Calculated properties

Cd3MgS2Se2 (space group Cmm2) | MACE-MPA-0+D3(BJ) (machine-learned potential) | shear modulus (Hill average) 12.58 GPa | Young's modulus (Hill average) 34.85 GPa | Poisson's ratio (Hill average) 0.385 | longitudinal speed of sound in a polycrystal 3.820 km/s | transverse speed of sound in a polycrystal 1.653 km/s | elastic Debye temperature 187.0 K
Ta2Nb3C5 (space group Immm) | MACE-MPA-0 (machine-learned potential) | shear modulus (Hill average) 196.3 GPa | Young's modulus (Hill average) 497.3 GPa | Poisson's ratio (Hill average) 0.267 | longitudinal speed of sound in a polycrystal 7.755 km/s | transverse speed of sound in a polycrystal 4.373 km/s | elastic Debye temperature 644.7 K
monoclinic Mn₄Pd₂AlBi (space group Cm) | PET-OMat-S (machine-learned potential) (remark: not the ground state) | shear modulus (Hill average) 22.77 GPa | Young's modulus (Hill average) 61.70 GPa | Poisson's ratio (Hill average) 0.355 | longitudinal speed of sound in a polycrystal 3.448 km/s | transverse speed of sound in a polycrystal 1.636 km/s | elastic Debye temperature 216.1 K
trigonal Cd₂BiAsS₆ (space group P3̄1m) | PET-OMat-S (machine-learned potential) | shear modulus (Hill average) 13.85 GPa | Young's modulus (Hill average) 37.37 GPa
trigonal ZnIn₆SiN₈ (space group P3m1) | GFN1-xTB (tight binding) | shear modulus (Hill average) 29.02 GPa | Young's modulus (Hill average) 77.27 GPa | elastic constant C11 117.3 GPa | elastic constant C12 58.98 GPa | elastic constant C13 52.02 GPa | elastic constant C33 126.0 GPa
wurtzite aluminum antimonide, same cell size and shape as GaSb | MACE-MPA-0 (machine-learned potential) | shear modulus (Hill average) 24.32 GPa | Young's modulus (Hill average) 63.40 GPa | elastic constant C11 88.02 GPa | elastic constant C12 41.45 GPa | elastic constant C13 32.77 GPa | elastic constant C33 93.50 GPa; vs experimental value: unstrained AlSb (F-43m): shear modulus 31.9 GPa; unstrained AlSb (zincblende, F-43m): Young's modulus 79.4 GPa (isotropic polycrystal average)
Sn5Si9 (space group R3m) | PET-OMAD-S (machine-learned potential) | shear modulus (Hill average) 30.64 GPa | Young's modulus (Hill average) 79.31 GPa
hexagonal diamond Si (space group P63/mmc) | GFN1-xTB (tight binding) | shear modulus (Hill average) 44.85 GPa | Young's modulus (Hill average) 114.0 GPa | elastic constant C11 150.9 GPa | elastic constant C12 53.31 GPa | elastic constant C13 41.76 GPa; vs experimental value: Si (Fd-3m): Young's modulus 162 GPa; Si (phase not stated): shear modulus 66.5 GPa (isotropic average)
rhombohedral YNbC₂ (space group R3̄m) | MACE-MPA-0 (machine-learned potential) | shear modulus (Hill average) 120.9 GPa | Young's modulus (Hill average) 303.4 GPa | elastic constant C11 371.7 GPa | elastic constant C12 120.5 GPa | elastic constant C13 130.8 GPa | elastic constant C33 346.1 GPa
orthorhombic HfZr₃S₈ (space group Cmmm) | MACE-MPA-0 (machine-learned potential) (remark: doubtful: it relaxed to a cell whose proportions differ from the given one's by over 8%) | shear modulus (Hill average) 10.55 GPa | Young's modulus (Hill average) 30.59 GPa | Poisson's ratio (Hill average) 0.451 | longitudinal speed of sound in a polycrystal 4.934 km/s | transverse speed of sound in a polycrystal 1.481 km/s | elastic Debye temperature 183.9 K
trigonal Hg₂SeTe (space group P3m1), same cell size and shape as Cd₂SeTe | Stillinger-Weber (force field) | shear modulus (Hill average) 16.02 GPa | Young's modulus (Hill average) 43.12 GPa | elastic constant C11 68.97 GPa | elastic constant C12 37.25 GPa | elastic constant C13 33.82 GPa | elastic constant C33 73.38 GPa
monoclinic Al₄AsSb₂P (space group Pm) | PET-OMat-S (machine-learned potential) | shear modulus (Hill average) 32.12 GPa | Young's modulus (Hill average) 81.29 GPa | Poisson's ratio (Hill average) 0.266 | Vickers hardness (empirical estimate) 4.850 GPa | longitudinal speed of sound in a polycrystal 5.253 km/s | transverse speed of sound in a polycrystal 2.968 km/s
HfWO4 (space group P4/mmm) | PET-MAD-S 1.6 (machine-learned potential) | shear modulus (Hill average) 145.3 GPa | Young's modulus (Hill average) 370.6 GPa | Poisson's ratio (Hill average) 0.275 | longitudinal speed of sound in a polycrystal 6.394 km/s | transverse speed of sound in a polycrystal 3.563 km/s | elastic Debye temperature 542.8 K
trigonal In₃PAsSb (space group P3m1) | PET-OMat-S (machine-learned potential) | shear modulus (Hill average) 21.08 GPa | Young's modulus (Hill average) 54.60 GPa | elastic constant C11 75.92 GPa | elastic constant C12 29.00 GPa | elastic constant C13 26.64 GPa | elastic constant C33 83.90 GPa
tetragonal Ba₂RuNbO₆ (space group P4/mmm) | MACE-MPA-0 (machine-learned potential) | shear modulus (Hill average) 70.73 GPa | Young's modulus (Hill average) 184.2 GPa | elastic constant C11 256.0 GPa | elastic constant C12 105.0 GPa | elastic constant C13 114.0 GPa | elastic constant C33 221.4 GPa
wurtzite SiGe | GGA-PBEsol | shear modulus (Hill average) 56.81 GPa | Young's modulus (Hill average) 138.2 GPa | elastic constant C11 166.9 GPa | elastic constant C12 46.21 GPa | elastic constant C13 28.57 GPa